Computed values

Ti3Ni (I4/mmm)
functional: TM
remark: doubtful: it includes the strain energy of another functional's geometry
heat of formation: -0.04 eV per atom

BaCuSb (P63/mmc), (10-10) in-plane biaxial strain of +1.5%
functional: HSE
remark: doubtful: the gap is so narrow that the bands may be crossed or inverted
theoretical minimum direct band gap: 0.513 eV

Ti6ZnSn (P4/mmm), -1% uniaxial deformation along [001]
functional: r²SCAN
electronic DOS in a window of about ±0.4 eV centered on the Fermi energy: 1.221 states/eV per atom
strain energy: 0.613 meV/atom
uniaxial stress (tension positive): -0.860 GPa

Ac2SH4 (R-3m)
functional: GGA-PBEsol
effective mass of electrons: 0.58 m_0

Mg3In2Si3 (Immm)
functional: SG4
electronic DOS in a window of about ±0.2 eV centered on the Fermi energy: 0.330 states/eV per atom

Y5Mo2O12 (C2/m), +1.5% uniaxial deformation along [100]
functional: r²SCAN
average volume per atom: 13.3 Å³ per atom
lab value: unstrained Y5Mo2O12 (C2/m): volume = 13.10 Å³/atom (diffraction)

C8H6N2O2Te4 (P-1), (010) in-plane biaxial strain of -2%
functional: rVV10
theoretical Eg: 0.00 eV

CsIn4I5 (R-3m)
functional: PET-OMat-S (machine-learned potential)
remark: without LO-TO splitting
ω_max(Γ): 85 cm^-1

Ba2CdPb7 (P-4m2)
functional: rVV10
electronic DOS in a window of about ±0.2 eV centered on the Fermi energy: 0.535 states/eV per atom

GeTl2S4 (C2/m)
functional: PET-MAD-S 1.6 (machine-learned potential)
shear modulus (VRH average): 17.34 GPa
modulus of elasticity (Hill average): 44.95 GPa
isotropic Poisson ratio (VRH): 0.296
polycrystalline longitudinal sound velocity: 3.121 km s⁻¹
vt (polycrystal): 1.678 km s⁻¹
θD from elastic constants: 194.8 K

TlAlPo2 (I4/mcm), (001) in-plane biaxial strain of +3%
functional: DFT-LDA
strain energy: 8.956 meV/atom
average in-plane normal stress (+ tensile, − compressive): 1.474 GPa

InAl4Sb2As3 (I-4m2)
functional: GGA-PBEsol
vt (polycrystal): 2.713 km s⁻¹
θD from elastic constants: 302.3 K

TlIF6 (R-3m)
functional: SevenNet-l3i5 (machine-learned potential)
average volume per atom: 19.3 Å³ per atom

RuAsSe (P21), (001) in-plane biaxial strain of +2%
functional: r2SCAN-L
theoretical minimum direct band gap: 1.050 eV

Fe2Pd3Ni3 (Pmmm)
functional: HSE
theoretical Eg: 0.00 eV

PdAu2Al4 (R-3m)
functional: r²SCAN
electronic DOS in a window of about ±0.2 eV centered on the Fermi energy: 0.324 states/eV per atom

CuAl2-type AgIn2, -1.5% uniaxial deformation along [001]
functional: HISS
theoretical Eg: 0.00 eV
lab value: unstrained AgIn2 (C16, I4/mcm): band gap = 0 eV (a metal, no gap)

YLuSb (P4/nmm)
functional: r²SCAN
elastic constant C33: 153.1 GPa
elastic constant C44: 37.66 GPa
isotropic Poisson ratio (VRH): 0.248
polycrystalline longitudinal sound velocity: 3.970 km s⁻¹
vt (polycrystal): 2.299 km s⁻¹
θD from elastic constants: 252.5 K

C7H10O5 (P1), at 4 GPa
functional: revPBE0
theoretical Eg: 7.23 eV

HBr phase III, (001) in-plane biaxial strain of +1.2%
functional: r2SCAN+D3(BJ)
effective mass of electrons: 0.39 m_0

Lu2Ge2O7 (P43212)
functional: r2SCAN+D3(BJ)-ATM
effective mass of electrons: 0.41 m_0

La4Cu4O4SSe3 (P4mm)
functional: GGA-PBEsol
effective mass of electrons: 0.56 m_0

ZnCdSn2O6 (R3)
functional: GGA-PBEsol
average volume per atom: 11.9 Å³ per atom

Ta4Ni (I4/m)
functional: MACE-MPA-0 (machine-learned potential)
bulk modulus B: 184 GPa

IrGe (Pnma)
functional: r²SCAN
bulk modulus B: 184 GPa

LaBiS (P4/nmm), (001) in-plane biaxial strain of -0.8%
functional: r²SCAN
remark: doubtful: the k-mesh, or the interpolation on it, may be too coarse
electronic DOS in a window of about ±0.2 eV centered on the Fermi energy: 0.073 states/eV per atom

PbZn5Se6 (P3m1)
functional: r²SCAN
crystal density: 5.609 g/cm^3
average nearest-neighbor distance: 2.491 Å
lattice parameter a: 4.040 Å
lattice parameter c: 21.11 Å
average distance from the Se site to the atoms in its nearest-neighbour shell: 2.464 Å

Zr2HfPdSi4 (Pm)
functional: GGA-PBEsol
electronic DOS in a window of about ±0.2 eV centered on the Fermi energy: 0.510 states/eV per atom

ScSiSe3 (R-3), (0001) in-plane biaxial strain of +1.5%
functional: PET-MAD-S 1.6+D3(BJ) (machine-learned potential)
strain energy: 4.111 meV/atom
average in-plane normal stress (+ tensile, − compressive): 1.783 GPa

Cd2Hg2STe3 (P3m1), +1% biaxial strain in the (0001) plane
functional: DFT-LDA
average volume per atom: 31.4 Å³ per atom

Ba2RuMgN (P4/mmm)
functional: SevenNet-0 (machine-learned potential)
bulk modulus B: 45 GPa

Y4Sb3S (Pmm2)
functional: r²SCAN
lattice parameter a: 4.262 Å
lattice constant b: 7.292 Å
lattice parameter c: 7.382 Å
crystal density: 5.450 g/cm^3
average nearest-neighbor distance: 3.030 Å
shortest bond length from Y to its first coordination sphere: 2.993 Å